crystal & functional & density of states within about 0.4 eV of the Fermi level [states/eV per atom] & Drude plasma energy (mean over directions) [eV] & resistivity times mean free path, ρλ (mean over directions) [10⁻¹⁶ Ω m²] & experiment \\
\hline
rock-salt zirconium nitride & DFT (PBE) & 0.334 & 8.690 & 6.750 & ZrN (Fm-3m): plasma energy 8.08 eV (film, Drude-Lorentz fit to a published dielectric function) \\